r²SCAN gives Ni4Pt3Ge4 (P3m1, no. 156) a cell parameter a of 3.956 Å and a c lattice constant of 11.48 Å. r²SCAN gives a substitutional Cd impurity at the Y site in AlB2-type YB2 (P6/mmm, no. 191) (1/8 substitution) a cell parameter a of 3.265 Å, a c lattice constant of 3.878 Å, an average bond length at the dopant site (12 nearest neighbors) of 2.732 Å and a ΔV/V (per-atom volumes) of -1.725 %. r²SCAN gives a substitutional Au impurity at the Pt site (next to 3 Ca, 4 Pt, 3 Sn and 1 Y) in Sn2Pt4YCa (P-6m2, no. 187) (1/16 substitution) a cell parameter a of 4.538 Å, a c lattice constant of 9.155 Å, an average bond length at the dopant site (11 nearest neighbors) of 3.006 Å and a ΔV/V (per-atom volumes) of 0.582 %. r²SCAN gives a substitutional Co impurity at the Ni site in NiTi3 (Imm2, no. 44) (1/9 substitution) a cell parameter a of 2.872 Å, a unit cell dimension b of 8.869 Å, a c lattice constant of 4.826 Å, an average bond length at the dopant site (6 nearest neighbors) of 2.448 Å and a ΔV/V (per-atom volumes) of -0.038 %. HSE06 gives AlHg2CuS4 (I-4, no. 82) a cell parameter a of 5.632 Å, a c lattice constant of 11.08 Å, a ρ_calc of 5.857 g cm⁻³, a mean NN distance of 2.350 Å and a mean bond length at the Hg site for 4-fold coordination of 2.566 Å. r²SCAN gives Zr3Ba2O8 (C2/m, no. 12) a cell parameter a of 12.54 Å, a unit cell dimension b of 6.629 Å and a c lattice constant of 5.563 Å. r2SCAN+D3(BJ) gives Hg2SO4 (P2/c, no. 13) a cell parameter a of 6.336 Å, a unit cell dimension b of 4.394 Å and a c lattice constant of 8.363 Å. Experimentally, it has a = 6.277, b = 4.429, c = 8.36 Å (single crystal, 295 K, single-crystal X-ray diffraction, on the paper's own axes). r²SCAN gives a substitutional Si impurity at the C site in AuTi3C (Pm-3m, no. 221) (1/8 substitution) a cell parameter a of 4.210 Å, an average bond length at the dopant site (6 nearest neighbors) of 2.281 Å and a ΔV/V (per-atom volumes) of 3.429 %. r²SCAN gives Cd substituting for Ag (next to 5 Ag and 5 Sc) in Sc2AuAg3 (P4mm) (1 in 12) a cell parameter a of 3.544 Å, a c lattice constant of 8.896 Å, an average bond length at the dopant site (10 nearest neighbors) of 2.952 Å and a ΔV/V (per-atom volumes) of 0.768 %. r²SCAN gives Zn4AgPt5 (P4/mmm, no. 123) a cell parameter a of 2.859 Å and a c lattice constant of 17.80 Å. HSE06 predicts that MnAgBr3 (C2/m, no. 12) has a cell parameter a of 7.048 Å, a unit cell dimension b of 12.23 Å, a c lattice constant of 7.159 Å, a ρ_calc of 4.668 g cm⁻³, a mean NN distance of 2.646 Å and a cell angle beta (conventional cell) of 111.8 degrees. r2SCAN+D3(BJ) gives Ge substituting for Te in tetradymite-type Sb2SeTe2 (R-3m) (1 in 14) a cell parameter a of 4.174 Å, a c lattice constant of 30.26 Å, an average bond length at the dopant site (3 nearest neighbors) of 2.740 Å and a ΔV/V (per-atom volumes) of -2.129 %. r²SCAN predicts that anti-CdI2-type Ti2O has a cell parameter a of 2.952 Å and a c lattice constant of 4.813 Å. Experiment gives Ti2O (P-3m1) a = 2.959, c = 4.845 Å (hexagonal). r²SCAN gives V6WO12 (R-3) a cell parameter a of 8.934 Å and a c lattice constant of 8.299 Å. PBEsol gives a substitutional Sb impurity at the As site (site 3 of 3) in CuAu3Ba2As4 (C222, no. 21) (1/12 substitution) a cell parameter a of 6.506 Å, a unit cell dimension b of 6.527 Å, a c lattice constant of 10.39 Å, an average bond length at the dopant site (5 nearest neighbors) of 2.786 Å and a ΔV/V (per-atom volumes) of 1.401 %. r²SCAN predicts that Ca substituting for Cu in SrCu2O3 (Cmmm) (1 in 12) has a cell parameter a of 3.944 Å, a unit cell dimension b of 11.61 Å, a c lattice constant of 3.500 Å, an average bond length at the dopant site (4 nearest neighbors) of 2.240 Å and a ΔV/V (per-atom volumes) of 0.907 %. r²SCAN gives a substitutional C impurity at the N site (next to 3 Ta and 3 Ti) in W2TaTi2N5 (P3m1, no. 156) (1/20 substitution) a cell parameter a of 2.897 Å, a c lattice constant of 13.97 Å, an average bond length at the dopant site (6 nearest neighbors) of 2.177 Å and a ΔV/V (per-atom volumes) of 0.354 %. r²SCAN predicts that CoRuCaSi2 (I-4m2, no. 119) has a cell parameter a of 4.026 Å and a c lattice constant of 9.818 Å. r²SCAN gives ordered PbSe0.25Te0.75 (R-3m, no. 166) a cell parameter a of 4.558 Å and a c lattice constant of 89.24 Å. PBEsol predicts that TiNb2Co4Ag (C2/m) has a cell parameter a of 7.329 Å, a unit cell dimension b of 4.230 Å, a c lattice constant of 7.302 Å, a ρ_calc of 8.987 g cm⁻³, a mean NN distance of 2.479 Å and a mean bond length at the Ti site for 8-fold coordination of 2.498 Å. r²SCAN predicts that a substitutional Pb impurity at the In site in Sn2InNi3 (P6/mmm, no. 191) (1/6 substitution) has a cell parameter a of 5.288 Å, a c lattice constant of 4.233 Å, an average bond length at the dopant site (6 nearest neighbors) of 2.664 Å and a ΔV/V (per-atom volumes) of 0.515 %. r2SCAN+D3(BJ) gives a substitutional Cl impurity at the S site in W2SSeTe2 (P3m1, no. 156) (1/4 substitution) a cell parameter a of 3.393 Å, a c lattice constant of 13.45 Å, an average bond length at the dopant site (3 nearest neighbors) of 2.558 Å and a ΔV/V (per-atom volumes) of 1.101 %. r²SCAN gives a substitutional Sb impurity at the Sn site (next to 4 Hf, 4 Nb and 1 Zr) in Sn2Nb2ZrHf (I4mm, no. 107) (1/10 substitution) a cell parameter a of 4.051 Å, a c lattice constant of 15.39 Å, an average bond length at the dopant site (9 nearest neighbors) of 2.916 Å and a ΔV/V (per-atom volumes) of -0.065 %. HSE06 gives a substitutional As impurity at the O site (5-fold site) in paraelectric Al2BaO4 (12.5% As doping) a cell parameter a of 5.355 Å, a c lattice constant of 9.847 Å, an average bond length at the dopant site (2 nearest neighbors) of 2.513 Å and a ΔV/V (per-atom volumes) of 16.57 %.